Simulation summary

| Formula | Space group | System | Theory | Remark | Result | lab value |
|---|---|---|---|---|---|---|
| Al3PAs2 | No. 119 | - | PBEsol | - | calculated bandgap 1.33 eV | - |
| HfZr2GeSe8 | No. 25 | - | RPBE | doubtful: it includes the strain energy of another functional's geometry | ΔHf -0.93 eV per atom | - |
| AlVC2 | P3m1 | - | PET-OMat-S (machine-learned potential) | - | volume 11.4 A^3/atom | - |
| Y2Sc3N5 | No. 166 | - | PBEsol | - | unit-cell parameter a 3.275 Å; unit-cell edge length c 40.09 Å; density ρ 5.120 g/cm3; average nearest-neighbor distance ⟨dNN⟩ 2.298 Å; shortest N–neighbor distance in the first coordination shell 2.277 Å; maximum distance from N to its first-shell neighbors 2.372 Å | - |
| rock-salt PbSe | - | - | HSE03 | - | calculated bandgap 0.55 eV | band gap 0.26 eV (NaCl type, at L) |
| ordered GaTe0.5Se0.25S0.25 | No. 156 | ordered P3m1 structure with 12% unlike-atom pairs | rSCAN | doubtful: it includes the strain energy of another functional's geometry | ΔHf -0.54 eV per atom | - |
| Zr4NbO10 | No. 71 | - | r²SCAN | - | DOS within ~0.4 eV of EF 0.320 states/eV per atom | - |
| Ta2Nb3C2N3 | No. 38 | - | LAK | - | DOS within ~0.2 eV of EF 0.492 states/eV per atom | - |
| AuAgSn3 | No. 5 | uniaxially strained by +1.5% along [100] | PBEsol | - | volume 23.1 A^3/atom | - |
| BaSr2Zr3O9 | P-3m1 | - | PBEsol | - | electron effective mass 0.48 m0 | - |
| Ge | - | - | LDA | - | incompressibility 73 GPa | bulk modulus 77 GPa (diamond structure, single crystal) |
| half-Heusler TiCoSb | - | uniaxial [110] strain of +2.4%, laterally clamped | PBEsol | - | static dielectric constant κ 31.7 | - |
| Ta2NbC2Si | No. 107 | - | PW91 | - | DOS within ~0.2 eV of EF 0.283 states/eV per atom | - |
| ordered PtNiGe0.5Si1.5 | No. 6 | - | PBE | - | DOS within ~0.2 eV of EF 0.242 states/eV per atom | - |
| HfSiC2 | No. 186 | - | SevenNet-0 (machine-learned potential) | - | Voigt–Reuss–Hill shear modulus 68.30 GPa; VRH-averaged elastic modulus E 183.2 GPa; C11 313.1 GPa; C12 146.3 GPa; C13 145.8 GPa; C33 244.4 GPa | - |
| ordered Ta0.5Nb0.5C | No. 123 | - | PBE | - | DOS within ~0.2 eV of EF 0.338 states/eV per atom; average Fermi velocity 8.470 10⁵ m/s | - |
| ZnSiN2 | No. 187 | - | LDA | without LO-TO splitting | highest optical phonon frequency at Γ 718 cm^-1 | - |
| ZrNBr | Pmmn | - | GW (G0W0@PBE) | - | calculated minimum vertical band gap 2.884 eV | - |
| TaMnNiAl | No. 216 | - | PBEsol | - | N(EF) 0.788 states/eV per atom; average Fermi velocity 2.967 10⁵ m/s | - |
| Ni2Pd | No. 187 | - | PW91 | - | DOS within ~0.2 eV of EF 1.955 states/eV per atom; spin polarization P close to the Fermi level -79.97 %; largest single-site spin moment (m_max) 0.788 μB | - |
| MoSTe | No. 164 | under biaxial strain of +3% in the (0001) plane | PET-OMAD-S+D3(BJ) (machine-learned potential) | - | E(ε) − E(0) 22.10 meV/atom; mean in-plane normal stress in the tension-positive convention 6.057 GPa | - |
| ordered In0.5Ga0.5As0.5Sb0.5 | No. 25 | under biaxial strain of +0.75% in the (001) plane | PBEsol | - | lowest optical phonon frequency at Γ (imaginary shown as negative) 48.21 cm^-1 | - |
| Cu2ScAlO4 | P-3m1 | - | PBE | - | unit-cell parameter a 3.063 Å; unit-cell edge length c 11.47 Å; density ρ 4.687 g/cm3; average nearest-neighbor distance ⟨dNN⟩ 1.900 Å | - |
| MgAgP | No. 62 | - | PBE | - | ΔHf -0.31 eV per atom | - |
| L10 PtPd | P4/mmm | +1.5% biaxial strain in the (001) plane, other dimensions held | EAM (force field) | - | E(ε) − E(0) 11.03 meV/atom; mean in-plane normal stress in the tension-positive convention 7.577 GPa | - |
| ordered BaZr0.5Ti0.5O3 | No. 123 | under 8 GPa pressure | PBEsol | - | unit-cell parameter a 4.036 Å; unit-cell edge length c 8.006 Å; density ρ 6.490 g/cm3; average nearest-neighbor distance ⟨dNN⟩ 2.140 Å | - |
| rutile MgF2 | P42/mnm | - | PBEsol | without LO-TO splitting | highest optical phonon frequency at Γ 507 cm^-1 | highest zone-centre phonon 515 cm⁻¹ (polarized Raman scattering at room temperature) |
| IrCo2Pt | No. 12 | - | PET-OMat-S (machine-learned potential) | - | volume 13.3 A^3/atom | - |
| BaTiO3 | No. 38 | +2.4% (100) biaxial strain, out-of-plane dimension fixed | revPBE | without LO-TO splitting | highest optical phonon frequency at Γ 605 cm^-1 | unstrained BaTiO3 (Amm2): highest zone-centre phonon 532 cm⁻¹ (Raman scattering) |
| FeCoPtNi | No. 47 | uniaxially strained by +1% along [010] | EAM (force field) | - | E(ε) − E(0) 0.256 meV/atom; stress along the uniaxial loading direction (positive for tension) 0.721 GPa | - |
| PtCuTe2 | No. 123 | - | PET-OMat-S (machine-learned potential) | - | ΔHf -0.08 eV per atom | - |
| Pb2SnTiO6 | Fm-3m | - | LDA+U | - | calculated bandgap 2.56 eV | - |